Calculated properties

We ran PBE+D3(BJ) on CdMgBr2I2 [Pmm2] and found that its length of lattice vector a is 4.222 Å, its b is 4.231 Å and its c is 12.02 Å.

When AlSc2InN4 [P2/m] is calculated with r²SCAN, the length of lattice vector a is 5.487 Å, the b is 3.169 Å, the c is 5.382 Å, the crystal density is 5.418 g/cm³, the mean distance to the closest neighbouring atom is 2.185 Å and the avg. distance from Al to its 6 NNs is 2.163 Å.

We ran r²SCAN on Pb_In (site 1 of 2) in In₂ScYN₄ [Cm] (12.5% Pb) and found that its length of lattice vector a is 11.06 Å, its b is 3.345 Å, its c is 5.745 Å, its average bond length at the dopant site (6 nearest neighbors) is 2.469 Å and its change in cell volume per atom is 1.738 %.

We ran PBE on GaBNP [P3m1] and found that its length of lattice vector a is 3.209 Å, its c is 5.393 Å, its crystal density is 4.334 g/cm³, its mean distance to the closest neighbouring atom is 1.786 Å and its avg. distance from Ga to its 3 NNs is 1.984 Å.

When Ga₄Te₂SeS [P3m1] is calculated with PBE+D3(BJ), the length of lattice vector a is 3.900 Å and the c is 32.16 Å.

When In_Al (next to 8 Al and 4 Ta) in Al₅Ta₃ [P4/mmm] (1 in 20) is calculated with PBEsol, the length of lattice vector a is 3.956 Å, the c is 8.289 Å, the average bond length at the dopant site (12 nearest neighbors) is 2.899 Å and the change in cell volume per atom is 1.139 %.

When Sb₂STe₂ [P1] is calculated with PBE+D3(BJ), the length of lattice vector a is 4.143 Å, the b is 10.14 Å and the c is 10.92 Å.

When LiAlO2 [P3m1] is calculated with PBEsol, the length of lattice vector a is 3.047 Å and the c is 4.951 Å.

When Sn₂PbCa [P2/m] is calculated with PBE, the length of lattice vector a is 6.825 Å, the b is 4.900 Å and the c is 10.74 Å.

When ZnMgO₂ [Pmc2₁] is calculated with PBE, the length of lattice vector a is 3.305 Å, the b is 5.677 Å, the c is 5.233 Å, the crystal density is 4.116 g/cm³, the mean distance to the closest neighbouring atom is 1.988 Å and the avg. distance from Mg to its 4 NNs is 1.987 Å.

We ran rev-vdW-DF2 on Ga₂AsBr [R3m] (under -0.5% of biaxial strain in the (0001) plane (on the ordered crystal's own axes)) and found that its length of lattice vector a is 4.024 Å and its c is 24.02 Å.

When HgCd₂S₂Se [P3m1] is calculated with PBE, the length of lattice vector a is 4.275 Å and the c is 10.46 Å.

We ran r²SCAN on H₄MnO₂Cl₂ [C2/m] (remark: not the ground state) and found that its length of lattice vector a is 7.343 Å, its b is 8.654 Å, its c is 3.684 Å, its crystal density is 2.324 g/cm³, its mean distance to the closest neighbouring atom is 1.378 Å and its conventional-cell β is 98.85 degrees. As measured, it has a = 7.406, b = 8.803, c = 3.688 Å (298 K, X-ray powder diffraction, on the paper's own axes) and a density of 2.272 g/cm³ (pycnometry).

When hexagonal close-packed lithium is calculated with PBEsol, the length of lattice vector a is 3.053 Å, the c is 4.976 Å, the crystal density is 0.574 g/cm³, the mean distance to the closest neighbouring atom is 3.049 Å and the smallest interatomic separation is 3.049 Å. In the lab, it shows a = 3.111 Å (hexagonal) and a density of 0.544 g/cm³ (hcp, 78 K, X-ray diffraction).

When Nb₂TaTiN₄ [P3m1] is calculated with r²SCAN, the length of lattice vector a is 2.939 Å and the c is 11.32 Å.

We ran rev-vdW-DF2 on Mo₂WTe₆ [P3m1] and found that its length of lattice vector a is 3.540 Å and its c is 21.19 Å.